Computed values

W2Se3S in Cm, +3% biaxial strain in the (100) plane, other dimensions held
functional: optB88-vdW
remark: doubtful
effective mass of electrons: 0.47 m_0

ZrSnO₄ in P-3m1, (0001) in-plane biaxial strain of +1.5%
functional: HSE06@PBE
theoretical min. direct gap: 3.399 eV

Hf₃Ni₂Si₃ in Cmcm, +2% biaxial strain in (001), no Poisson relaxation
functional: GGA-PBE
theoretical energy band gap: 0.00 eV

InPS₂Te₂ in C2
functional: PBE+D3(BJ)
remark: doubtful: the gap is so narrow that the bands may be inverted
effective mass of electrons: 0.36 m_0

FeMnSbO₆ in P4₂nm
functional: r2SCAN meta-GGA
theoretical gap between occupied and unoccupied bands at the sampled k-points (may overestimate the band gap, reported as 0 below 0.1 eV): 1.07 eV

calcium titanate (CaTiO₃) in P4mm, constrained to the PbTiO₃ lattice
functional: DFT-LDA
nearest-neighbor distance averaged over all atoms: 1.975 Å
average of the 8 shortest interatomic distances from the Ca site: 2.587 Å

Mo3Sn in P63/mmc
functional: GGA-PBEsol
density: 10.21 g/cm3
nearest-neighbor distance averaged over all atoms: 2.722 Å
a: 5.721 Å
c-axis length: 4.666 Å
average of the 12 shortest interatomic distances from the Mo site: 2.850 Å

rhombohedral YOF in R-3m, +1.2% biaxial strain in the (0001) plane
functional: GGA-PBE
effective mass of electrons: 1.34 m_0

BaH₂GeO₄ in I-42d, constrained to the SrH₂GeO₄ lattice
functional: r2SCAN meta-GGA
effective mass of electrons: 0.43 m_0

rock-salt LiCl in Fm-3m, -2% uniaxial strain along [111]
functional: r2SCAN meta-GGA
remark: doubtful; without LO-TO splitting
highest Γ-point phonon frequency: 218 1/cm
experiment: LiCl (Fm-3m): highest zone-centre phonon = 201 cm⁻¹ (film, far-infrared transmission)

TeSe in P4/mmm, -0.75% [110] uniaxial strain
functional: GGA-PBEsol
a: 4.190 Å
c-axis length: 2.981 Å
density: 6.555 g/cm3
nearest-neighbor distance averaged over all atoms: 2.942 Å
minimum first-shell distance around Te: 2.942 Å
longest Te bond length in the first coordination shell: 2.984 Å

Ba2AgSb in Fm-3m, +2.25% shear strain between [110] and [001]
functional: revPBE+D3(BJ)
remark: without LO-TO splitting
highest Γ-point phonon frequency: 110 1/cm